DFT results

beta-manganese pyrovanadate / r2SCAN (remark: not the ground state) / largest local spin magnetic moment μ<sub>spin</sub>: 3.974 μB [experiment: Mn2V2O7 (alpha, triclinic, P-1): ordered moment = 5.19 μB (single crystal, for Mn, 4 K, single-crystal neutron diffraction refinement)]
CrAsBr [#160] / optB88-vdW+U / largest local spin magnetic moment μ<sub>spin</sub>: 2.918 μB
Al<sub>6</sub>N<sub>5</sub>P [#8], neutral Al monovacancy (site 1 of 6), supercell of 36 atoms / r2SCAN (remark: doubtful) / largest local spin magnetic moment μ<sub>spin</sub>: 0.487 μB
Ti<sub>2</sub>VFe<sub>3</sub> [#164] / WC / largest local spin magnetic moment μ<sub>spin</sub>: 0.308 μB
BaSrTi<sub>2</sub>O<sub>6</sub> (BST50) [#160], O-site N (5-fold site), doped with 16.7% nitrogen / PBEsol (remark: doubtful) / largest local spin magnetic moment μ<sub>spin</sub>: 0.507 μB
ordered W<sub>0.25</sub>Mo<sub>0.75</sub>S<sub>2</sub> [#25], Mo-site Bi (site 2 of 3), 1 out of 6 / r²SCAN+rVV10 / largest local spin magnetic moment μ<sub>spin</sub>: 0.257 μB
KMnBi [#129] / r2SCAN / largest local spin magnetic moment μ<sub>spin</sub>: 4.276 μB [experiment: ordered moment = 4.5 μB (powder, for Mn, 8.5 K, neutron diffraction)]
inverse Heusler Mn<sub>2</sub>CoAl [#216], (110) facet, 8.0 Å thick film / PBEsol (remark: doubtful) / largest local spin magnetic moment μ<sub>spin</sub>: 2.992 μB